- LiFeP in P4/nmm, #129, point defect Sb(P), site fraction 1/8: LDA (remark: doubtful: it includes the strain energy of another functional's geometry) energy of substitution 1.93 eV
- Mn3Ir in P63/mmc, #194, (0001) face, slab thickness = 6.1 Å: r2SCAN (remark: doubtful) workfunction 5.06 eV
- LaNiBP in P4/nmm, #129, (100) face, slab thickness = 12.1 Å: optB86b-vdW density of states within about 0.2 eV of the Fermi energy 0.381 states/eV per atom
- ordered Cs0.5Rb0.5 in P4/mmm, #123, neutral point defect Vac(Rb), 32-atom host supercell: PBE mean outward displacement of first-shell atoms from the defect site -0.026 Å, largest host-atom relaxation distance 0.172 Å
- chalcopyrite AgGaS2 in I-42d, (110) surface, 8.0 Å film: HSE06@PBE ionisation energy 6.78 eV
- LiMg3Ag4 in Im-3m, #229, neutral point defect Vac(Mg), 32-atom host supercell: PBE mean outward displacement of first-shell atoms from the defect site -0.103 Å, largest host-atom relaxation distance 0.107 Å
- tetragonal lead tungsten oxide, point defect Cl(O), site fraction 1/16: r2SCAN+rVV10 (remark: doubtful: it includes the strain energy of another functional's geometry) energy of substitution 2.98 eV
- ordered Ga0.5Al1.5O3 in R3, #146, point defect Si(Al) (site 3 of 3), 8.33% Si-doped: PBEsol lattice parameter a 4.851 Å, lattice parameter c 13.16 Å, mean dopant-site bond length (CN = 6) 1.828 Å, relative change in volume per atom 1.098 %
- In6As5Sb in P3m1, #156, neutral point defect Li(i), 36-atom host supercell: PBEsol largest host-atom relaxation distance 0.143 Å
- potassium tetrafluoropalladate(II) in I4/mmm, #139, (001) face, slab thickness = 12.8 Å: PET-MAD-S 1.6 (machine-learned potential) γ_surf 0.25 J m⁻²
- Pt3S2Se4 in C2/m: PBE (remark: doubtful: it includes the strain energy of another functional's geometry) ΔH_f -0.34 eV atom⁻¹
- MnPS3 in C2/m, sheet, 1 layer: rev-vdW-DF2 (remark: not the ground state) workfunction 5.40 eV; vs experiment: MnPS3 (layered MPS3 structure, C2/m): work function 5.45 eV (few layers, 13 layers, (001) face, ARPES secondary electron cutoff)
- SnGePI, sheet: PBEsol computed E_g 1.00 eV
- NiAsP in Pca21, #29, (010) face, slab thickness = 16.7 Å: r2SCAN γ_surf 0.88 J m⁻²
- Pd12Zr2GeSi3 in P-6, #174: r2SCAN (remark: doubtful: the cell and its end members may not have kept one structure) excess enthalpy over a mechanical mixture of P-6 Pd4GeSi and P-6 Pd4ZrSi -4.403 meV/atom
- Mg3ZnSiGeO8 in P3m1, #156: PBEsol bulk modulus B_0 123 GPa